DFT results

Task: estimate the DFT (LDA) result for Pt5CrP [P4/mmm, tetragonal].
Answer: near-Fermi-level density of states (DOS, window half-width ≈ 0.2 eV) 0.821 states/eV per atom, spin polarization near the Fermi level 83.79 %, maximum local spin moment 2.696 μ_B and M_orb for the most magnetic atomic species 0.142 μ_B

Task: estimate the rev-vdW-DF2 result for TlSeS [P21/c] (at 1.5 GPa) (remark: doubtful: the cells may differ in a second way, such as a distortion that only some of them made, so their differences needn't come from the stated change).
Answer: ΔV/V -9.951 %

Task: estimate the DFT (r2SCAN) result for ordered Mg3Pd4Sb0.5As0.5 [P2/m, monoclinic] (biaxial ε∥ = +1%, (001) plane).
Answer: near-Fermi-level density of states (DOS, window half-width ≈ 0.4 eV) 0.320 states/eV per atom, E_strained − E_unstrained 2.099 meV atom⁻¹ and mean in-plane stress (negative in compression) 2.083 GPa

Task: estimate the DFT (r2SCAN) result for CaRhO [P42/mmc] (on the lattice of CaRhN).
Answer: real part of the complex refractive index at 193 nm 1.570 and k (193 nm) 1.031

Q: What does DFT (r2SCAN) give for Mn3N2 [I4/mmm] (+1.5% uniaxial strain along [001]) (remark: not the ground state)?
A: The net spin moment is 1.80 μB/atom.

Q: What does DD-RSH-CAM give for BiBa2Br [R-3m, rhombohedral] (biaxial ε∥ = -3%, (0001) plane)?
A: The calculated energy gap is 1.40 eV.

Q: What does BEEF-vdW give for Fe2Co2Pd4As3P [Fmm2]?
A: The near-Fermi-level density of states (DOS, window half-width ≈ 0.4 eV) is 0.826 states/eV per atom.

Q: What does DFT (LDA) give for AgTi2 [I4/mmm, tetragonal]?
A: The near-Fermi-level density of states (DOS, window half-width ≈ 0.2 eV) is 0.753 states/eV per atom and the average Fermi velocity is 3.112 10⁵ m/s.

Task: estimate the DFT (LDA) result for C8H20Cu2I2N4S4 [P-1, triclinic].
Answer: calculated energy gap 1.95 eV

Q: What does hybrid DFT (HSE06) give for ordered SnS0.5Te0.5 [Amm2, orthorhombic]?
A: The calculated min. direct gap is 0.747 eV and the 50th-percentile optical transition energy is 1.981 eV.

Task: estimate the LMBJ result for WCdZnCaO6 [R3, rhombohedral].
Answer: calculated min. direct gap 4.234 eV

Task: estimate the DFT-PBEsol result for Ag2Au3Co3 [Pm, monoclinic] (cell parameters taken from Co3Au3In2).
Answer: average nearest-neighbor distance 2.662 Å and Ag-site bond length averaged over the 12 nearest neighbours 2.801 Å

Task: estimate the RPA@r²SCAN result for CrNb3 [C2/m, monoclinic].
Answer: formation energy 0.07 eV per atom

Task: estimate the MS2 result for SnGe [P63/mmc] (remark: doubtful: it includes the strain energy of another functional's geometry).
Answer: total energy with respect to the Amm2 structure 40.94 meV atom⁻¹

Task: estimate the GAM result for CrRu8 [I4/mmm].
Answer: formation energy 0.14 eV per atom

Task: estimate the DFT-PBEsol result for ZnPdNiLa2 [Imm2, orthorhombic].
Answer: near-Fermi-level density of states (DOS, window half-width ≈ 0.2 eV) 0.791 states/eV per atom

Q: What does DFT (r2SCAN) give for SrPt4Bi6 [C2/c]?
A: The formation energy is -0.41 eV per atom.

Task: estimate the DFT-PBEsol result for CrTi6Sb2 [Amm2, orthorhombic] (at 3 GPa).
Answer: maximum first-shell Cr–neighbour separation r_max 2.421 Å and ΔV/V -2.273 %

Task: estimate the hybrid DFT (HSE06) result for Ca6Mg2CN [P4/mmm] (at 2 GPa).
Answer: near-Fermi-level density of states (DOS, window half-width ≈ 0.2 eV) 0.660 states/eV per atom

When GaP0.2As0.8 (alloy, F-43m) is measured, the band gap is 1.62 eV (300 K).
Q: What does HSE03 give for ordered GaP0.2As0.8 [Imm2, orthorhombic]?
A: The calculated energy gap is 1.47 eV.

Task: estimate the TM result for ordered TiTe1.25S0.75 [Cm, monoclinic].
Answer: calculated energy gap 0.00 eV

Q: What does hybrid DFT (HSE06) give for InK2H5 [P4/mmm, tetragonal]?
A: The calculated energy gap is 2.18 eV.

Task: estimate the MACE-MPA-0+D3(BJ) (machine-learned potential) result for ordered Ga0.4Al0.6P [Cm, monoclinic] (-1.5% uniaxial deformation along [100]).
Answer: volume per atom 20.1 Å³ per atom

Task: estimate the DFT (LDA) result for In3CuRh [I4mm, tetragonal] (remark: doubtful: it includes the strain energy of another functional's geometry).
Answer: formation energy -0.04 eV per atom

Task: estimate the DFT-PBEsol result for Sn2Au3Co3 [Pm, monoclinic] (+2% uniaxial deformation along [010]).
Answer: maximum first-shell Co–neighbour separation r_max 3.369 Å and mean lateral strain ε_lat -0.935 %

Task: estimate the OFR2 result for SnAu3 [Fm-3m, cubic].
Answer: volume per atom 18.9 Å³ per atom

Task: estimate the DFT (r2SCAN) result for Cr4NiGaC2 [P-6m2] (+0.75% uniaxial strain along [11-20]).
Answer: volume per atom 10.6 Å³ per atom

Q: What does DFT (r2SCAN) give for ordered RbTe0.75Se0.25 [Pm, monoclinic] (biaxial ε∥ = +3%, (001) plane)?
A: The volume per atom is 40.3 Å³ per atom.

Task: estimate the DFT (r2SCAN) result for CdHf3C2 [P63/mmc, hexagonal] (biaxial ε∥ = +1.6%, (11-20) plane).
Answer: lattice parameter a 3.323 Å, lattice parameter c 20.59 Å, crystal density 11.47 g/cm³, average nearest-neighbor distance 2.412 Å, minimum first-shell distance around Hf 2.226 Å and maximum first-shell Hf–neighbour separation r_max 2.384 Å

Q: What does M06-SX give for ordered PbS0.25Se0.75 [Cmmm, orthorhombic] (remark: doubtful)?
A: The reciprocal of the direction-averaged inverse hole effective mass is 0.148 mₑ.

Task: estimate the DFT (r2SCAN) result for SnNiLa2O6 [P4/mmm, tetragonal] (at 1.5 GPa).
Answer: lattice parameter a 3.965 Å, lattice parameter c 8.049 Å, crystal density 7.234 g/cm³, average nearest-neighbor distance 2.119 Å, minimum first-shell distance around La 2.638 Å and maximum first-shell La–neighbour separation r_max 3.024 Å

Task: estimate the hybrid DFT (HSE06) result for ordered CuAl0.5In0.5O2 [R-3m, rhombohedral] (cell parameters taken from Cu2InGaO4).
Answer: calculated min. direct gap 2.956 eV, Hill shear modulus 47.77 GPa, VRH-averaged elastic modulus E 127.7 GPa, c11 176.1 GPa, c12 81.00 GPa and c13 83.91 GPa